Calculated properties

ordered W₀.₅Mo₀.₅Te₂, nanosheet, ε_biax = +2% in plane | PBEsol | min. optical phonon freq. at Γ (imag. as negative): 70.17 1/cm
BaScBO3F2 [P-62c] | SevenNet-0 (machine-learned potential) (remark: without LO-TO splitting) | ω_max(Γ): 1227 1/cm
trigonal ordered In₀.₇₅Sc₀.₂₅N [P3m1, No. 156] | PBEsol | conduction-band effective mass: 0.11 m_0
monoclinic Ge₃Ni₅Pt₃Si₅ [Pm, No. 6] | SevenNet-l3i5 (machine-learned potential) | volume per atom: 14 Å³ per atom
CuPt-type In₀.₅Ga₀.₅As | SevenNet-0+D3(BJ) (machine-learned potential) | volume per atom: 26 Å³ per atom
trigonal ordered SnS₀.₅Se₀.₇₅Te₀.₇₅ [P3m1, No. 156] | PBE+D3(BJ) | theoretical band gap: 0.0 eV
monoclinic ordered Hf₀.₂₅Ti₀.₇₅O₂ [P2, No. 3], +2.25% (001) biaxial strain, out-of-plane dimension fixed | PBE | mean in-plane stress σ∥ (positive = tensile): 8.701 GPa
4H-CSi [P6₃mc, No. 186], starting from P63mc structure 1 | PBEsol | total (electronic + ionic) dielectric constant: 11 [measured: static permittivity 9.66 (4H, 300 K)]
cubic Al₂Sc [Fd3̄m, No. 227], using the YAl₂ cell parameters | PBE | DOS within ~0.2 eV of EF: 0.646 states/eV per atom | Voigt–Reuss–Hill shear modulus: 47.07 GPa | VRH-averaged elastic modulus E: 109.4 GPa | C11: 125.7 GPa | C12: 18.01 GPa | C44: 43.04 GPa
monoclinic Hf₃O₈Sn [C2/m, No. 12] | HSE06@PBE | theoretical band gap: 4.6 eV
monoclinic GeHfP₄Sn₂ [Cm, No. 8] | r2SCAN | enthalpy of formation: -0.1 eV/atom
hexagonal NaNbO₂ [P6₃/mmc, No. 194] | PBE | density: 5.403 g/cc | avg. NN distance rNN: 2.218 angstrom | lattice parameter a: 2.961 angstrom | lattice constant c: 11.97 angstrom | avg. NN distance at the O site (3 neighbors): 2.160 angstrom [measured: a = 2.955, c = 11.647 Å (diffraction)]
InS, nanosheet, uniaxial strain εyy = +3.2%, y in-plane and ⊥ shortest lattice vector | PET-MAD-S 1.6 (machine-learned potential) | E_strain: 5.682 meV/atom | uniaxial stress (tension positive): 1.713 N/m
BrCu, nanosheet, using the CuI cell parameters | LDA (VWN) | harmonic mean of the directional hole effective masses: 1.869 m_0
hexagonal Al₃C₅Hf₃ [P6₃/mmc, No. 194] | BLYP (remark: doubtful: it includes the strain energy of another functional's geometry) | enthalpy of formation: -0.8 eV/atom
hexagonal CoGeW [P6̄2m, No. 189] | PBE | DOS within ~0.2 eV of EF: 0.957 states/eV per atom | near-EF spin polarization: -24.86 % | maximum site-projected spin moment: 0.777 μB